Calculated properties

InZr₄SiC₂ (space group #187), neutral V_Zr center (site 2 of 2), 32-atom supercell, referenced to the pure elements by r²SCAN+SOC → formation energy E_f 5.1 eV
InAgPdRh(110) (space group #216), 6.7 Å slab by GGA-PBEsol → DOS within ~0.2 eV of EF 0.555 states/eV per atom
V₂Sc₂As₃PO₁₆ (space group #8) by GW (G0W0@r²SCAN) → calculated band gap 2.9 eV
HfTaGe (space group I4/mmm), (100) surface, 7.7 Å film by r²SCAN → work function φ 4.3 eV
Pd₂TiHf₃(110) (space group #99), 9.1 Å slab by MACE-MPA-0 (machine-learned potential) → surface formation energy 1.6 J/m^2
SnAuCa₄N₂ (space group #38) by GGA-PBEsol → DOS within ~0.2 eV of EF 0.282 states/eV per atom
Al₈CuWTi₂ (space group #38), Ge_Al center (next to 6 Al, 2 Cu, 2 Ti and 2 W), 1 out of 24 by HSE (remark: doubtful: it includes the strain energy of another functional's geometry) → energy of substitution 0.5 eV
PuNiC2 (space group Amm2), (010) surface, 9.0 Å film by HSE → DOS within ~0.2 eV of EF 0.213 states/eV per atom, near-EF spin polarization 11.79 %, largest atomic spin magnetic moment 4.598 μB
CrF5 (space group Pbcm) by r²SCAN+rVV10 → unit cell dimension c 5.498 Å; vs measured: a = 7.829, b = 7.534, c = 5.518 Å (on the paper's own axes)
Zr₇CN₆ (space group #12) by r²SCAN+SOC → DOS within ~0.4 eV of EF 0.307 states/eV per atom
Co₆Ti₅Sc (space group #71), neutral Sc_Co center (next to 6 Co, 1 Sc and 7 Ti), 24-atom supercell, referenced to the pure elements by GGA-PBEsol → formation energy E_f 2.3 eV
CaZn4Al2 (space group I4/mmm), (101) surface, 8.2 Å film by HSE (remark: doubtful) → DOS within ~0.2 eV of EF 0.378 states/eV per atom
GaAuSc (space group #187), neutral V_Sc center (site 1 of 2), 36-atom supercell, referenced to the pure elements by GGA-PBEsol (remark: doubtful) → formation energy E_f 2.8 eV
AlW, (001) thin film, roughly 12 Å in thickness, a {100} face of the cubic parent, outermost aluminum substituted with copper by GGA-PBEsol → mean nearest-neighbor separation 2.663 Å, thickness between the outermost atoms 9.795 Å, nearest-neighbour separation between a substitutional atom and the host film 2.658 Å
Na3GaI4 (space group I4/mmm), (100) surface, 16.0 Å film by HSE12 → calculated band gap 3.3 eV
FePd3Au (space group C2/c) by GGA-PBEsol → atomic volume 15 Å³/atom
CuMg₂TeO₆ (space group #1), neutral V_O center (site 5 of 6), 30-site supercell by DSH (remark: doubtful) → calculated largest energy gap near the Fermi level 3.517 eV
Al₃Ga₂(101̄1) (space group #166), 7.5 Å slab by vdW-DF-C09 (remark: doubtful) → DOS within ~0.2 eV of EF 0.336 states/eV per atom
CrGe2F6 (space group P-1) by r²SCAN+rVV10 (remark: doubtful) → CBM effective mass 1.21 m0
SrPd2Ga5 (space group Immm), Ba substituting for Sr, 1 in 4 by r²SCAN → length of lattice vector a 4.156 Å, length of lattice vector b 7.221 Å, unit cell dimension c 10.13 Å, mean dopant–neighbour distance over the 12 closest atoms 3.424 Å, relative change in mean atomic volume 1.232 %
RuTaLiSi(110) (space group #216), 10.6 Å slab by SevenNet-0 (machine-learned potential) → surface formation energy 1.1 J/m^2
Cd₃SeTe₂(010) (space group #9), 20.2 Å slab by HSE → IP 5.8 eV
WTa₂Se₄Te₂ (space group #156), P_Te center (site 1 of 2), 1 out of 8 by r²SCAN+rVV10 (remark: doubtful: the cells may differ in a second way, such as a distortion that only some of them made, so their differences needn't come from the stated change) → DOS within ~0.4 eV of EF 0.487 states/eV per atom
Ni₂PdPt(112̄0) (space group #160), 4.0 Å slab by HSE → DOS within ~0.2 eV of EF 0.332 states/eV per atom, near-EF spin polarization -11.64 %, largest atomic spin magnetic moment 1.421 μB